{"formula": "Ge3C", "sg": "P-4m2, tetragonal", "xc": "GFN1-xTB (tight binding)", "remark": "without LO-TO splitting", "highest zone-center phonon frequency [cm⁻¹]": 442}
{"formula": "wurtzite MgO", "sg": "P63mc", "xc": "vdW-DF", "remark": "without LO-TO splitting", "highest zone-center phonon frequency [cm⁻¹]": 520, "experiment": "MgO (rocksalt, Fm-3m): highest zone-centre phonon = 396 cm⁻¹ (single crystal, 300 K, infrared spectroscopic ellipsometry)"}
{"formula": "Nb2CaSrO6", "sg": "P4/mmm, tetragonal", "xc": "SevenNet-l3i5 (machine-learned potential)", "remark": "without LO-TO splitting", "highest zone-center phonon frequency [cm⁻¹]": 666}
{"formula": "SiO2", "sg": "P6222", "case": "+1% uniaxial strain along [0001]", "xc": "non-SCC DFTB (tight binding)", "remark": "without LO-TO splitting", "highest zone-center phonon frequency [cm⁻¹]": 1210, "experiment": "unstrained SiO2 (P42/mnm): highest zone-centre phonon = 966.2 cm⁻¹ (Raman)"}
{"formula": "Ga2AsN3", "sg": "R3, rhombohedral", "xc": "PET-MAD-S 1.6 (machine-learned potential)", "remark": "without LO-TO splitting", "highest zone-center phonon frequency [cm⁻¹]": 653}
{"formula": "MgGeN2", "sg": "R3m", "xc": "r²SCAN", "remark": "without LO-TO splitting", "highest zone-center phonon frequency [cm⁻¹]": 837}
{"formula": "Ti2Hf4C3N3", "sg": "Pm, monoclinic", "xc": "PET-OMAD-S (machine-learned potential)", "remark": "without LO-TO splitting", "highest zone-center phonon frequency [cm⁻¹]": 705}
{"formula": "1T-TaSe2", "xc": "r2SCAN+rVV10", "remark": "without LO-TO splitting", "highest zone-center phonon frequency [cm⁻¹]": 266}
{"formula": "AlInP2", "sg": "P3m1, trigonal", "xc": "GGA-PBE", "remark": "without LO-TO splitting", "highest zone-center phonon frequency [cm⁻¹]": 422}
{"formula": "Ga2AlBN4", "sg": "Pm", "xc": "MACE-MPA-0 (machine-learned potential)", "remark": "without LO-TO splitting", "highest zone-center phonon frequency [cm⁻¹]": 865}
{"formula": "MoTe2", "case": "2D form, +1.6% uniaxial strain in its plane, at right angles to a shortest lattice vector, other dimensions held", "xc": "CHGNet 0.3.0+D3(BJ) (machine-learned potential)", "remark": "without LO-TO splitting", "highest zone-center phonon frequency [cm⁻¹]": 254}
{"formula": "WNbO4", "sg": "Cmmm, orthorhombic", "case": "+3% biaxial strain in the (001) plane, other dimensions held", "xc": "GGA-PBE", "remark": "without LO-TO splitting", "highest zone-center phonon frequency [cm⁻¹]": 565}
{"formula": "NaCl-type MgSe", "case": "-0.75% uniaxial strain along [110]", "xc": "r²SCAN", "remark": "without LO-TO splitting", "highest zone-center phonon frequency [cm⁻¹]": 189}
{"formula": "ZrNbN2", "sg": "P-6m2", "case": "+3% biaxial strain in the (0001) plane, other dimensions held", "xc": "SevenNet-l3i5 (machine-learned potential)", "remark": "without LO-TO splitting", "highest zone-center phonon frequency [cm⁻¹]": 658}
{"formula": "B1 InN", "case": "on the lattice of ScN", "xc": "GGA-PBE", "remark": "without LO-TO splitting", "highest zone-center phonon frequency [cm⁻¹]": 374, "experiment": "InN (F-43m): highest zone-centre phonon = 457 cm⁻¹ (film, Raman scattering)"}
{"formula": "TiWSi2", "sg": "Pmc2_1, orthorhombic", "xc": "PET-OMat-S (machine-learned potential)", "remark": "without LO-TO splitting", "highest zone-center phonon frequency [cm⁻¹]": 436}
{"formula": "SnS2", "sg": "I-42d, tetragonal", "xc": "r²SCAN", "remark": "without LO-TO splitting", "highest zone-center phonon frequency [cm⁻¹]": 357, "experiment": "SnS2 (P-3m1): highest zone-centre phonon = 339 cm⁻¹ (single crystal, room-temperature far-infrared reflectivity)"}
{"formula": "SiGe", "sg": "Pmma, orthorhombic", "case": "-1% biaxial strain in the (010) plane", "xc": "GGA-PBE", "remark": "without LO-TO splitting", "highest zone-center phonon frequency [cm⁻¹]": 483, "experiment": "Si0.5Ge0.5 (diamond-type random alloy, Fd-3m): highest zone-centre phonon = 490 cm⁻¹ (film, 300 K, Raman scattering)"}
{"formula": "rock-salt NbC", "sg": "Fm-3m", "xc": "WC", "remark": "without LO-TO splitting", "highest zone-center phonon frequency [cm⁻¹]": 536, "experiment": "zone-centre TO phonon = 17 THz (zone-centre optical mode, TO and LO not distinguished)"}
{"formula": "wurtzite GaSb", "sg": "P6_3mc, hexagonal", "xc": "PET-OMat-S (machine-learned potential)", "remark": "without LO-TO splitting", "highest zone-center phonon frequency [cm⁻¹]": 210, "experiment": "GaSb (zinc blende, F-43m): highest zone-centre phonon = 225.6 cm⁻¹ (Raman scattering)"}
{"formula": "hcp Hf", "sg": "P6_3/mmc, hexagonal", "case": "+0.75% biaxial strain in the (10-10) plane", "xc": "PET-OMAD-S (machine-learned potential)", "remark": "without LO-TO splitting", "highest zone-center phonon frequency [cm⁻¹]": 109}
{"formula": "MoP", "sg": "I41md", "case": "on the lattice of TaP", "xc": "MACE-MPA-0 (machine-learned potential)", "remark": "without LO-TO splitting", "highest zone-center phonon frequency [cm⁻¹]": 281, "experiment": "unstrained MoP (P-6m2): highest zone-centre phonon = 409 cm⁻¹ (single crystal, Raman at room temperature)"}
{"formula": "OsGe", "sg": "P2_13, cubic", "xc": "LDA", "remark": "without LO-TO splitting", "highest zone-center phonon frequency [cm⁻¹]": 315}
{"formula": "CaF2-type CoSi2", "case": "at 12 GPa", "xc": "GFN1-xTB (tight binding)", "remark": "without LO-TO splitting", "highest zone-center phonon frequency [cm⁻¹]": 392}